Q: What does PBE give for rhombohedral Tm₂Cr₅Ni₁₂ [R-3m]?
A: The volume is 12.6 Å³ per atom.

When AuCu (P4/mmm) is measured, the volume is 14.39 Å³/atom (diffraction).
Task: estimate the MS2 result for L10 AuCu [P4/mmm].
Answer: volume 14.3 Å³ per atom

In the lab, GaN (P63mc) shows a volume of 11.52 Å³/atom (diffraction).
Task: estimate the MACE-MPA-0 (machine-learned potential) result for rhombohedral GaN [R-3m].
Answer: volume 12.5 Å³ per atom

Task: estimate the PBE result for rhombohedral ScHfH₄ [R-3m].
Answer: volume 8.7 Å³ per atom

Task: estimate the PET-OMat-S (machine-learned potential) result for hexagonal Ti₃C₂Cr [P6₃/mmc].
Answer: volume 12.1 Å³ per atom

Q: What does PBEsol give for monoclinic Ag₃In₄Sn [Pm]?
A: The volume is 22.2 Å³ per atom.

Task: estimate the PBE+D3(BJ) result for Mo2SSeTe2 [P3m1] (-1.5% biaxial strain in the (0001) plane).
Answer: volume 20.5 Å³ per atom

Q: What does rigid-ion Morse (force field) give for tetragonal Ba₂SrTi₃O₉ [P4mm] (biaxial ε∥ = +2.4%, (001) plane) (remark: doubtful)?
A: The volume is 12.9 Å³ per atom.

Task: estimate the PBEsol result for Mg3ZnO4 [Imm2] (+2% uniaxial strain along [100]).
Answer: volume 11.3 Å³ per atom

Q: What does PBEsol give for orthorhombic CoNiGe₂ [Pmm2]?
A: The volume is 12.6 Å³ per atom.

Task: estimate the PET-OMat-S (machine-learned potential) result for monoclinic ScGaO₃ [C2/m] (biaxial ε∥ = -2.4%, (010) plane).
Answer: volume 11.8 Å³ per atom

Q: What does MACE-MPA-0 (machine-learned potential) give for orthorhombic WFe [Cmmm] (biaxial ε∥ = -1.2%, (001) plane)?
A: The volume is 13.4 Å³ per atom.

Task: estimate the PBE result for monoclinic Co₃NiCu₂ [Cm] ([010] axis strained uniaxially by -1%).
Answer: volume 11.2 Å³ per atom

Experimentally, ScAlO3 (Pnma) at ambient pressure has a volume of 9.30 Å³/atom (293 K, diffraction).
Q: What does r2SCAN give for rhombohedral ScAlO₃ [R-3c] (at 20 gigapascals)?
A: The volume is 8.7 Å³ per atom.

Task: estimate the PBEsol result for tetragonal MgZrRuIn [P4mm] ([110] axis strained uniaxially by +3%).
Answer: volume 18.9 Å³ per atom

Task: estimate the PBE result for rhombohedral IrAgCd₄Al₂ [R3m] (at 20 gigapascals).
Answer: volume 15.9 Å³ per atom

Task: estimate the PBEsol result for monoclinic ordered Mg₀.₂₅Cd₀.₅Zn₀.₂₅O [Pm] (biaxial ε∥ = +0.8%, (100) plane).
Answer: volume 13.8 Å³ per atom

Q: What does PBE+D3(BJ) give for trigonal Cd₂As₂O₅ [P-3m1]?
A: The volume is 13.2 Å³ per atom.

Task: estimate the PET-OMat-S (machine-learned potential) result for Si8C5Ge3 [Cm].
Answer: volume 13.9 Å³ per atom

Measurements on unstrained NaNbO3 (R3c) find a volume of 11.93 Å³/atom (84 K, diffraction).
Task: estimate the PBEsol result for rhombohedral NaNbO₃ [R3c] (biaxial ε∥ = +0.8%, (0001) plane).
Answer: volume 12.0 Å³ per atom

Q: What does PET-OMat-S (machine-learned potential) give for cubic ZnZrO₃ [Pm-3m] (at 6 gigapascals)?
A: The volume is 13.4 Å³ per atom.

In the lab, MnNi2Sn (Fm-3m) shows a volume of 13.85 Å³/atom (diffraction).
Q: What does PBEsol give for Heusler MnNi2Sn [Fm-3m]?
A: The volume is 13.2 Å³ per atom.

Task: estimate the PBE+D3(BJ) result for hexagonal ZrSeTe [P-6m2].
Answer: volume 26.7 Å³ per atom

Q: What does PBE give for tetragonal PbSn [I-4m2]?
A: The volume is 30.9 Å³ per atom.